Computed values

r²SCAN+U gives CrFe2O6Tc in P1, triclinic a volume per atom of 10.4 Å³ per atom.

DFT (r2SCAN) gives lithium aluminate in C2/m, monoclinic a volume per atom of 7.8 Å³ per atom. Measurements on LiAlO2 (P41212) find a volume of 10.43 Å³/atom (345 K, diffraction).

DFT (PBE) predicts that K6PdPt2 in Immm, orthorhombic (ISPIN = 1) has a volume per atom of 38.5 Å³ per atom.

DFT (r2SCAN) gives B2Li2Mn3O7 in Cc, monoclinic a volume per atom of 9.4 Å³ per atom.

DFT (r2SCAN) gives Ag5Fe3In2S10 in Pm, monoclinic a volume per atom of 22.3 Å³ per atom.

HSE06+D3 predicts that Cl6CuK2Ni in P21/c, monoclinic has a volume per atom of 22.1 Å³ per atom.

r²SCAN+U gives V2O5 in Fdd2 a volume per atom of 18.2 Å³ per atom. In experiments on V2O5 (Pmmn), the volume is 12.80 Å³/atom (292 K, diffraction).

DFT (r2SCAN) gives GeKS4Y in P21, monoclinic a volume per atom of 25.6 Å³ per atom.

DFT (r2SCAN) predicts that AsBaMg in I4/mmm, tetragonal has a volume per atom of 28.3 Å³ per atom.

DFT (r2SCAN) gives Gd2In3Pt15 in R-3m, rhombohedral a volume per atom of 16.7 Å³ per atom.

DFT (PBE) predicts that Cs3NiCl5 in I4/mcm has a volume per atom of 36.6 Å³ per atom.

DFT (r2SCAN) predicts that C5Cr2V5 in C2/m, monoclinic has a volume per atom of 10.0 Å³ per atom.

r²SCAN+U gives potassium pyrovanadate in C2/m, monoclinic (ISPIN = 1) a volume per atom of 17.4 Å³ per atom.

DFT (r2SCAN) predicts that O4Rb5Tl in P-1, triclinic has a volume per atom of 22.4 Å³ per atom.

DFT (r2SCAN) gives Yb2O2(CN2) in P-3m1 a volume per atom of 13.2 Å³ per atom.

r²SCAN+rVV10 predicts that AgCl6V in R-3, rhombohedral has a volume per atom of 21.9 Å³ per atom.